Computed values

Heusler Co₂MnGe / B3LYP / net magnetization: 1.30 Bohr magnetons per atom; vs expt.: saturation moment per atom = 1.278 μB (saturation magnetisation)
pyrite-type NiSe2 (Pa-3) / r2SCAN0 (remark: in its own antiferromagnetic order) / net magnetization: 0.00 Bohr magnetons per atom
AlB2-type UB₂ / optB86b-vdW / net magnetization: 0.00 Bohr magnetons per atom
CsCl-type FeAl / rVV10 / net magnetization: 0.34 Bohr magnetons per atom
DyFeO₃ orthoferrite / r2SCAN+rVV10 (remark: in its own antiferromagnetic order; 4f moments left out) / net magnetization: 0.00 Bohr magnetons per atom
B2 TiNi (Pm-3m) / LAK (remark: in its own antiferromagnetic order) / net magnetization: 0.00 Bohr magnetons per atom
B2 HfCo (Pm-3m) / HSE06+D3 / net magnetization: 0.49 Bohr magnetons per atom
α-NiS / HSEsol (remark: in its own antiferromagnetic order) / net magnetization: 0.00 Bohr magnetons per atom
gadolinium iron oxide GdFeO₃ (No. 62) / BEEF-vdW (remark: in its own antiferromagnetic order) / net magnetization: 0.00 Bohr magnetons per atom; vs expt.: saturation moment per atom = 0.0098 μB (orthoferrite, in a saturating field, weak ferromagnetic moment of canted antiferromagnet)
hcp Gd (P63/mmc) / optB86b-vdW (remark: in its own antiferromagnetic order) / net magnetization: 0.00 Bohr magnetons per atom; vs expt.: saturation moment per atom = 7.63 μB (0 K)
molybdenum sulfide Mo₂S₃ (No. 11) / rVV10 / net magnetization: 0.00 Bohr magnetons per atom
Mn₇SiO₁₂ (No. 142) / PBE (remark: in its own antiferromagnetic order) / net magnetization: 0.00 Bohr magnetons per atom
CdI2-type CoI₂ / vdW-DF2 (remark: in its own antiferromagnetic order) / net magnetization: 0.00 Bohr magnetons per atom
daubréelite (FeCr₂S₄) / optB88-vdW / net magnetization: 0.29 Bohr magnetons per atom; vs expt.: saturation moment per atom = 0.214 μB (spinel)
LaV2Al20 (Fd-3m) / PBE+D3 / net magnetization: 0.00 Bohr magnetons per atom
Na₂Ti₂Sb₂O (No. 139) / r2SCAN+rVV10 (remark: in its own antiferromagnetic order) / net magnetization: 0.00 Bohr magnetons per atom
full-Heusler Mn₂VGa / LDA / net magnetization: 0.46 Bohr magnetons per atom; vs expt.: saturation moment per atom = 0.415 μB (L2_1)
Heusler Ni₂TiGa / MS2 / net magnetization: 0.00 Bohr magnetons per atom
ytterbium cadmium sulfide Yb₂CdS₄ (No. 227) / PBEsol (remark: in its own antiferromagnetic order) / net magnetization: 0.00 Bohr magnetons per atom
chalcocyanite (CuSO₄) / r2SCAN (remark: in its own antiferromagnetic order) / net magnetization: 0.00 Bohr magnetons per atom
MnP-type CoP / rVV10 / net magnetization: 0.00 Bohr magnetons per atom
tetragonal CeC₂ (No. 139) / r2SCANh (remark: in its own antiferromagnetic order) / net magnetization: 0.00 Bohr magnetons per atom
C15 LaRh₂ (No. 227) / BEEF-vdW / net magnetization: 0.00 Bohr magnetons per atom
intermetallic Rh₂VSn (No. 139) / revPBE+D3 / net magnetization: 0.30 Bohr magnetons per atom
scandium chromium oxide Sc₃CrO₆ (No. 148) / r2SCAN+U / net magnetization: 0.30 Bohr magnetons per atom
intermetallic CeRh₃ (No. 221) / optB88-vdW / net magnetization: 0.00 Bohr magnetons per atom
cobalt iron silicide Co₂FeSi (No. 225) / BLYP / net magnetization: 1.37 Bohr magnetons per atom; vs expt.: saturation moment per atom = 1.477 μB (L2_1, 10.2 K)
D88 Ti₅Si₃ / vdW-DF3-opt2 / net magnetization: 0.00 Bohr magnetons per atom
D8m Mo₅Si₃ / HSE06 / net magnetization: 0.00 Bohr magnetons per atom
titanium germanide Ti₅Ge₃ (No. 193) / r2SCAN+rVV10 / net magnetization: 0.00 Bohr magnetons per atom
intermetallic CoGa₃ (No. 136) / PBE0 / net magnetization: 0.00 Bohr magnetons per atom
rhombohedral TiF₃ / BLYP / net magnetization: 0.25 Bohr magnetons per atom